Computed values

[revTPSS] Fe2Co5Si [R-3m]: net magnetization = 1.6 μB/atom
[r2SCAN] Ir2VSn (112) surface [I4/mmm, no. 139] (remark: on (112), O next to V, H to Ir): energy of dissociatively adsorbed H2O with adjacent fragments, using the r²SCAN functional = -0.95 eV
[r2SCAN] Li6Cu8ZnMo12O48 [P1, no. 1], V(O)^×, O-rich: E_form = 1.9 eV
[r²SCAN, against HSE06's band edges] Zn3BeSe4 [P-43m, no. 215], Tl(Zn): donor CTL below the CB minimum = 1.12 eV, acceptor CTL w.r.t. VBM = 2.30 eV, deepest defect level measured from the nearest band edge = 1.12 eV
[an estimate of Ce³⁺'s light (r²SCAN+U ΔSCF and a learned potential's force constants)] scheelite SrWO4 [I41/a]: predicted Stokes shift ΔS of the Ce³⁺ activator = 0.27 eV, predicted full width at half maximum of each of the two Ce³⁺ emission sub-bands at 300 K = 221 meV
[r2SCAN] Ti3Tc2Cd (001) surface [P4/mmm, no. 123]: r2SCAN-calculated fluorine adsorption energy ΔE_F = -2.327 eV
[the Wannier-Mott model (on r²SCAN's masses and permittivity)] orthorhombic BiSbSe3 (remark: by the Wannier-Mott model): calculated exciton binding energy included in the optical gap = 0.03 eV
[r²SCAN+rVV10] YInSe3 [Pnma, no. 62]: ρ = 6.00 g/cc, energy relative to competing phases = 45 meV atom⁻¹, cohesive energy Ec = 4.41 eV/atom